{"formula": "ordered Hf0.5Ti0.5", "sg": "R-3m", "xc": "TPSS", "density of electronic states g(E) within roughly 0.2 eV on either side of the Fermi level [states/eV per atom]": 1.590, "average band velocity magnitude at EF [10⁵ m/s]": 3.787}
{"formula": "liberite (Li2BeSiO4)", "xc": "HSE06@PBE", "theoretical VBM–CBM gap [eV]": 7.96}
{"formula": "ordered In0.5Ga1.5O3", "sg": "R3", "xc": "PBEsol", "V/N [Å^3/atom]": 10.4}
{"formula": "β-HgS", "sg": "F-43m", "xc": "B3PW91", "theoretical lowest direct bandgap [eV]": 0.378, "experiment": "HgS (F-43m): optical gap 0.54 eV (film, absorption edge from transmission and reflection)"}
{"formula": "SiC", "sg": "P-6m2", "xc": "PBE+D3(BJ)", "density of electronic states g(E) within roughly 0.2 eV on either side of the Fermi level [states/eV per atom]": 0.287, "average band velocity magnitude at EF [10⁵ m/s]": 10.71, "ΔE relative to P63mc (form 1) [meV/atom]": 1262}
{"formula": "BaPbSn2O6", "sg": "I4mm", "xc": "LDA", "theoretical VBM–CBM gap [eV]": 0.94}
{"formula": "ordered MgS0.625Se0.375", "sg": "P3m1", "xc": "WC", "formation energy per atom [eV per atom]": -1.41}
{"formula": "HAsTe3", "sg": "R-3", "xc": "PET-OMat-S (machine-learned potential)", "formation energy per atom [eV per atom]": 0.25}
{"formula": "wurtzite InN", "xc": "PBE", "bulk modulus [GPa]": 121, "experiment": "bulk modulus 126 GPa (powder)"}
{"formula": "ZnPbS2", "sg": "Pmmn", "xc": "vdW-DF-cx", "remark": "doubtful: it includes the strain energy of another functional's geometry", "formation energy per atom [eV per atom]": -0.58}
{"formula": "ordered VW0.5Mo0.5S4", "sg": "Pmm2", "case": "biaxial ε∥ = +0.75%, (010) plane", "xc": "PBE+D3(BJ)", "unit-cell edge length a [Å]": 3.169, "b lattice parameter [Å]": 11.73, "unit cell dimension c [Å]": 5.501, "density ρ [g cm⁻³]": 5.182, "mean distance to the closest neighbouring atom [Å]": 2.362, "shortest bond length from Mo to its first coordination sphere [Å]": 2.390}
{"formula": "MoSiC2", "sg": "P3m1", "xc": "PBEsol", "C33 [GPa]": 477.1, "C44 [GPa]": 58.77, "ν_VRH": 0.340, "longitudinal acoustic velocity (polycrystalline average) [km s⁻¹]": 7.927, "aggregate shear-wave velocity VS [km s⁻¹]": 3.906, "Debye temperature from elastic constants [K]": 581.0}